Simulation summary

We ran PBE on rhombohedral K₂RuCl₃Br₃ [R3m, No. 160] (+3% (0001) biaxial strain) and found that its volume is 31.1 Å³/atom.

We ran PBE on monoclinic MgCdZn₂Se₄ [Pm, No. 6] and found that its mean electron effective mass is 0.11 m_e.

We ran PBEsol on orthorhombic AuAlTi₂O₆ [Pmm2, No. 25] (external pressure of 10 GPa) and found that its density is 6.470 g/cm³, its mean distance to the nearest neighbour is 1.850 Å, its shortest distance from Al to its first shell of neighbours is 1.731 Å and its change in volume is -21.32 %.

We ran LDA on 15R-silicon carbide (-1.2% (0001) biaxial strain) and found that its hole mass (harmonic mean over directions) is 0.753 m_e. Experiment gives SiC (6H, P63mc) a hole mass of 1 m_e (p-type, Hall measurements).

When monoclinic Sc₇InN₈ [C2/m, No. 12] is calculated with r2SCAN (remark: doubtful: it includes the strain energy of another functional's geometry), the formation energy is -1.90 eV/atom.

When trigonal Sn₂Pb₃Si₃ [P3m1, No. 156] is calculated with r2SCAN, the formation energy is 0.25 eV/atom.

When Ba2YGaS5 [Cmc21] (-1% biaxial strain in the (010) plane) is calculated with PBEsol, the calculated band gap is 1.65 eV.

We ran PBEsol on VGe2 [I4/mmm] (at 3 GPa) and found that its density of states within about 0.2 eV of the Fermi level is 0.417 states/eV per atom and its mean Fermi velocity is 4.892 10⁵ m/s.

When a two-dimensional crystal of InAlO₃ (keeping the GaAlO₃ lattice) is calculated with HSE06, the calculated band gap is 2.11 eV.

When gallium nitride (GaN) is calculated with vdW-DF-cx, the volume is 11.7 Å³/atom. Experiment gives it a volume of 11.52 Å³/atom (diffraction).

When orthorhombic Ti₂RhGa [Pmmm, No. 47] is calculated with PET-OMat-S (machine-learned potential), the lowest optical phonon at the zone centre (negative if imaginary) is 110.5 cm⁻¹.

When AlSc2Ga3N6 [P3m1] (+2% uniaxial strain along [0001]) is calculated with HSEsol, the calculated smallest direct gap is 2.882 eV.

When trigonal ScCu₂GaO₄ [P-3m1, No. 164] (under uniaxial strain of +0.8% in the [0001] direction) is calculated with PBE+U, the calculated smallest direct gap is 1.941 eV.

We ran r2SCAN+D3(BJ) on cubic YRh₃C [Pm-3m, No. 221] (under uniaxial strain of +1.5% in the [111] direction) and found that its volume is 14.2 Å³/atom.

We ran SCAN on orthorhombic K₃RbSeTe₄ [Imm2, No. 44] (remark: doubtful: it includes the strain energy of another functional's geometry) and found that its formation energy is -0.70 eV/atom.

When NiAs-type nickel(II) sulfide is calculated with PBEsol, the density of states within about 0.2 eV of the Fermi level is 0.645 states/eV per atom and the mean Fermi velocity is 3.575 10⁵ m/s.